Simulation summary

| Crystal | Symmetry | Case | Method | Remark | Calculated smallest valence-to-conduction band gap at the same k-point [eV] | experiment |
|---|---|---|---|---|---|---|
| Si2 Sn1 | No. 156 | (0001)-plane biaxial strain: +1.2% | r²SCAN0 | - | 1.389 | - |
| sodium tetraiodoaluminate | No. 82 | - | N12 | - | 4.152 | - |
| CsKAg2O4 | C2 | -3% biaxial strain in the (001) plane, other dimensions held | PBEsol | - | 1.482 | - |
| ordered InTe0.25Se0.25S0.5 | No. 160 | - | vdW-DF-cx | - | 0.175 | - |
| Si2GeSn | R3m | at 4 GPa | HSE06 | - | 0.738 | - |
| Au1 Ba1 Ca1 Sb1 | No. 216 | - | PBEsol0 | - | 1.743 | - |
| Al1 As1 In2 Sb2 | No. 119 | (001)-plane biaxial strain: +1.5% | TPSSh | - | 0.538 | - |
| copper aluminum oxide | No. 122 | - | HSE06 | doubtful | 1.632 | - |
| ordered Si0.5Sn0.5 | No. 186 | (0001)-plane biaxial strain: -1% | PBEsol | - | 0.498 | - |
| CdSb-type zinc monoarsenide | - | - | HSE06 | - | 1.416 | - |
| hexagonal cadmium selenide | - | (11-20)-plane biaxial strain: -0.8% | PBEsol | - | 0.531 | unstrained CdSe (hexagonal, P63mc): band gap = 1.75 eV |
| Sc3InN4 | I4/mmm | -1% uniaxial strain along [001] | r²SCAN0 | - | 2.780 | - |
| Ba2 Bi1 O6 Ta1 | No. 12 | uniaxially strained by -2% along [001] | HSE06 | - | 3.528 | Ba2 Bi1 O6 Ta1 (R-3): band gap = 3.2 eV (film, 40 nm, optical absorption) |
| HfGe3O8 | P2/m | on the lattice of HfTi3O8 | r²SCAN | - | 1.564 | - |
| Be1 S2 Zn1 | No. 160 | under biaxial strain of +1.6% in the (0001) plane, other dimensions fixed | PBEsol+D3 | - | 3.011 | - |
| lanthanum oxytelluride | No. 139 | uniaxially strained by +0.75% along [110] | HSE06 | - | 3.053 | - |